At the r²SCAN level, a (101)-oriented ScRh4Si2 surface in Pnma, #62 shows a surface energy of 2.20 J m⁻². At the r²SCAN level, Bi3TeO7 in C2221 shows a net magnetization of 0.00 Bohr magnetons per atom. According to r²SCAN, scheelite-type BaWO4 in I41/a has a ΔHf of -2.88 eV atom⁻¹. Experimentally, it has a formation enthalpy of -402 kcal/mol (298 K). According to r²SCAN, SrMg2Bi2 in P-3m1 has a lowest E_f (antisite pair) of 2.20 eV. According to r²SCAN+rVV10, ThPtGa3 in I4mm, #107 has an elongation of the equilibrium morphology of 1.18, a flatness of the minimum-surface-energy crystal shape of 1, a surface energy weighted by Wulff facet area fractions of 1.54 J m⁻², an E_form (5 nm NP) of -0.629 eV atom⁻¹, a sphericity of the Wulff shape of 0.94 and a relative area of the {001} form in the equilibrium morphology of 2 %. According to r²SCAN, BaZr4S8 in R-3m, #166 has a bulk modulus B0 of 41 GPa. At the the study of doping limits (r²SCAN+rVV10, against HSE06's band edges) level, ordered Ga0.5Al0.5Sb in R3m, #160 shows an n-type doping limit below the conduction band minimum of -0.27 eV, a p-type pinning level E_pin − E_VBM of -0.70 eV and a higher of the two doping limits, each measured into the gap from its band edge of -0.27 eV. At the r²SCAN level, the (102) surface of ZrCrSi in Pnma shows a surface energy of 2.17 J m⁻². At the r²SCAN+rVV10 level, BiZr4Te3 in P-6m2, #187 shows a modulus of rigidity of 66 GPa and an elastic modulus (E) of 163 GPa. According to r²SCAN, Na5AgGe2S7 in C2/c, #15 has a bulk modulus B0 of 30 GPa. According to r²SCAN, a (001)-oriented Hf11N12 surface in P-1, #2 has a r2SCAN energy change on adsorption of H2O without dissociation of -0.72 eV. At the r²SCAN level, Be15FeS16 in I-43m, #217 (remark: the magnetic order is undecided) shows a max. atomic moment of 3.23 μB and a saturation magnetic polarisation Js of 0.10 T. According to PBEsol, InWO4 in P-1 has a ΔHf of -1.89 eV atom⁻¹. At the r²SCAN level, Ce2NiGa10 in I4/mmm, #139 shows a calculated E_gap of 0.00 eV. According to r²SCAN, Ti3InC4 in Pm-3m, #221 has a net magnetization of 0.00 Bohr magnetons per atom. According to r²SCAN, V3O7 in I4/mmm has a ρ_calc of 3.80 g cm⁻³, an E_compound − E_competing phases of 3 meV per atom, a cohesive energy (E_coh) of 5.92 eV atom⁻¹ and a density of states at the Fermi level of 0.11 per eV per atom. Experimentally, V3O7 (C2/c) has a density of 3.58 g/cm³. At the r²SCAN level, NaAs in P2_12_12_1, #19 shows a net magnetization of 0.00 Bohr magnetons per atom. At the r²SCAN+U+rVV10 level, Ca2ScTaO6 in P2_1/c, #14 shows a ρ_calc of 5.52 g cm⁻³. According to r²SCAN, copper(II) selenide in Cmcm, #63 has a V/N of 19.6 Å³ per atom. As measured, CuSe (P63/mmc) has a volume of 19.31 Å³/atom (diffraction). At the r²SCAN level, a neutral vacancy on the N sublattice in Mg3WN4 in Pmn2_1, #31 shows a change in total cell magnetization due to one vacancy of 1 μB. At the r²SCAN+rVV10 level, Th3BSe2 in C2/m, #12 shows a lowest E_f (antisite pair) of 8.20 eV. At the r²SCAN level, Y4Pt2GeAs in Pm shows a net magnetization of 0.00 Bohr magnetons per atom. At the r²SCAN level, a neutral vacancy on the Sr sublattice in SrZrP2 in R-3m, #166 (Sr-rich) shows a defect formation enthalpy ΔHf of 4.58 eV. At the r²SCAN level, a (01-12)-oriented Sc5C surface in R-3m, #166 shows a WF of 3.20 eV.